Calculated properties

SrLaAlO4 (Cmcm) | HSE | calculated band gap 4.7 eV
rhombohedral CaLa₂CoO₆ (R3̄) | HSE (remark: without scattering by spins) | lattice thermal conductivity κa at 300 K (Boltzmann transport, HSE06 hybrid functional) 2.25 W/m·K | lattice contribution to the thermal conductivity along b at 300 K (Boltzmann transport, HSE06 hybrid functional) 2.19 W/m·K | lattice part of the thermal conductivity parallel to c at 300 K (Boltzmann transport theory, HSE06 hybrid DFT) 2.22 W/m·K | average lattice thermal conductivity without isotope scattering at 300 K from the Boltzmann transport equation using HSE06 2.27 W/m·K | largest eigenvalue of the κl tensor at 300 K (HSE06 + BTE) 2.38 W/m·K
orthorhombic MgAl₂SiN₄ (Pmn2₁) | rev-vdW-DF2 | net magnetic moment μ 0.0 μB/atom
LaNb2Ge2 (I4/mmm), (103) surface | GGA-PBEsol | work function φ 3.5 eV
zinc-blende CdS (F-43m) | r²SCAN | cell volume per atom 25 Å³ per atom; vs expt.: volume = 24.81 Å³/atom (diffraction)
GdInO3 (P63cm) | r2SCAN, with HSE06's ε∞ | maximum thickness-mode coupling k_t² for longitudinal bulk acoustic waves 0.0 % | maximum piezoelectric voltage constant g33 2.3 mV m/N | largest ratio of the squared effective piezoelectric coefficient e31,f to the absolute permittivity 0.0 GPa | max. thickness-shear k² 0.0 %
Mg2ZnS3 (Cc), temperature: 300, mass of: Zn, mass: 24.3 | Boltzmann equation in r2SCAN+rVV10, with Zn's mass set to 24.3 | orientation-averaged phonon thermal conductivity at 300 K from the Boltzmann transport equation using r²SCAN and a modified mass for one element 27.97 W/m·K | largest eigenvalue of κ_lat (r2SCAN, phonon BTE, T = 300 K, one element's mass altered) 29.75 W/m·K | lattice thermal conductivity along the least conductive direction at 300 K (BTE, r2SCAN, one element's atomic mass modified) 26.20 W/m·K | κ_lat anisotropy ratio (max/min) at 300 K from the r2SCAN phonon BTE with mass substitution on a single element 1.14 | orientationally averaged lattice thermal conductivity κl at 300 K with monoisotopic elements and mass substitution on one species (Peierls–Boltzmann equation, r2SCAN) 29.12 W/m·K | r²SCAN BTE mode-averaged phonon linewidth normalized by frequency at 300 K with mass substitution on one element 0.69 %
orthorhombic BaCrF₅ (P2₁2₁2₁) | r2SCAN, with HSE06's ε∞ | static dielectric constant 8
hexagonal Sr₅Bi₃N (P6₃/mcm) | r2SCAN+rVV10 | net magnetic moment μ 0.0 μB/atom
Rh5B2 (C2/c) | r2SCAN with the coupling to phonons | linear specific heat coefficient at the r2SCAN level 25.56 mJ/(mol K²)
chalcopyrite AgGaS₂ | HSE | calculated minimum vertical gap between the valence and conduction bands 2.23 eV | calculated band-gap energy (incl. SOC) 2.22 eV | volumetric mass density 4.61 g/cm^3 | decomposition energy ΔEd (compound minus competing phases) -91 meV atom⁻¹; vs expt.: band gap = 2.73 eV (chalcopyrite, 300 K), band gap = 2.64 eV (chalcopyrite), density = 4.7 g/cm³
tetragonal AgZn₂GaS₄ (I4̄2m) | HSE06 with spin-orbit coupling where it matters, at 300 K | density of states effective mass for electrons mde with the HSE06 hybrid functional 0.20 mₑ
orthorhombic SrIrIn₂ (Cmcm) | Meep, on r2SCAN | wire-grid polarizer extinction ratio at 193 nm 15.5 dB | wire grid polarizer transmission (193 nm) 26 %
tetragonal CdZn₃Se₄ (I4̄2m) | HSE | calculated band gap 2.1 eV; vs expt.: CdZn3Se4 (alloy, F-43m): band gap = 2.46 eV (film, 15 K, photoluminescence)
monoclinic ScB₃O₆ (C2) | r²SCAN (remark: without LO-TO splitting) | highest phonon wavenumber at q = 0 (without LO–TO splitting) 1525 1/cm
(100) monoclinic CsTlMnCl₄ surface (P2₁/m) | r2SCAN+U+rVV10 (remark: perhaps lowered by a distortion) | E_surf 0.2 J m-2